DFT results

DFT-LDA run on Cd4STe2Se (Pmm2) finished: hole effective mass (harmonic mean over directions) = 0.120 m₀
GFN1-xTB (tight binding) run on B1 N1 (P-6m2), biaxial ε∥ = +4.5%, (0001) plane (remark: without LO-TO splitting) finished: highest Γ-point phonon frequency = 1008 cm⁻¹; vs observed: unstrained B1 N1 (hexagonal, AA' stacking, P63/mmc): highest zone-centre phonon 1366 cm⁻¹ (Raman spectroscopy)
r²SCAN+rVV10 run on ordered Cd0.2Zn0.8Se (I-4m2) finished: calculated band gap = 1.4 eV; vs observed: Cd0.2Zn0.8Se (alloy, zincblende, F-43m): band gap 2.37 eV (film, 300 K, spectroscopic ellipsometry)
DFT-LDA run on Ga1 O2 Rb1 (Fd-3m), biaxial ε∥ = -1%, (001) plane finished: average volume per atom = 18 A^3/atom
PET-OMAD-S+D3(BJ) (machine-learned potential) run on S1 Se1 Sn1 (C2/m), uniaxial strain ∥ [010]: -0.5% finished: strain-induced change in total energy = 0.166 meV per atom, tension-positive uniaxial stress = -0.471 GPa
MACE-MPA-0 (machine-learned potential) run on Co1 Cu3 Ni2 Sn2 (Pm), +3% axial strain along [100] at fixed cross-section finished: strain-induced change in total energy = 7.048 meV per atom, tension-positive uniaxial stress = 5.303 GPa
GGA-PBEsol run on N6 W5 Zr1 (C2/m) finished: formation energy from the elements = -0.4 eV per atom
GGA-PBEsol run on B2 RbBr, uniaxial strain ∥ [110]: +1.5% (remark: without LO-TO splitting) finished: highest Γ-point phonon frequency = 80 cm⁻¹; vs observed: RbBr (Fm-3m): highest zone-centre phonon 88 cm⁻¹ (film, far-infrared transmission)
B3PW91 run on cubic GaN finished: calculated minimum direct energy gap = 2.990 eV; vs observed: band gap 3.3 eV (zincblende, 0 K, direct)
GGA-PBEsol run on ordered Mg0.5Cd0.5Cu2SiSe4 (Pm), biaxial ε∥ = +1%, (001) plane finished: a = 6.568 Å, lattice parameter b = 8.036 Å, cell length c = 6.681 Å, crystal density = 5.080 g/cm3, mean nearest-neighbor separation = 2.367 Å, shortest bond length from Cd to its first coordination sphere = 2.629 Å
PBE+D3(BJ) run on Cl4 Zr1 (P2/c), uniaxial strain ∥ [100]: -3% finished: maximum distance from Cl to its first-shell neighbors = 2.682 Å, mean ε_trans = 1.147 %
BLYP run on 1T-PdTe2 finished: lowest q = 0 optical phonon frequency ν_opt (minus sign if imaginary) = 72.92 cm⁻¹
r²SCAN+D3(BJ)-ATM run on Ba4Se3S5 (P1) (remark: doubtful: it includes the strain energy of another functional's geometry) finished: formation energy from the elements = -1.7 eV per atom
MACE-MPA-0 (machine-learned potential) run on Mn3HgSeSTe2 (P3m1) finished: elastic stiffness coefficient c44 = 11.00 GPa
MS2 run on CsCl-type AlRu finished: D(E) averaged from about 0.2 eV below to about 0.2 eV above EF = 0.784 states/eV per atom, average vF = 5.567 10⁵ m/s
GGA-PBEsol run on Hf1 S2, ultrathin sheet, uniaxially strained by +4% along a shortest lattice vector, transverse dimensions unchanged finished: conduction band minimum below the vacuum level = 5.1 eV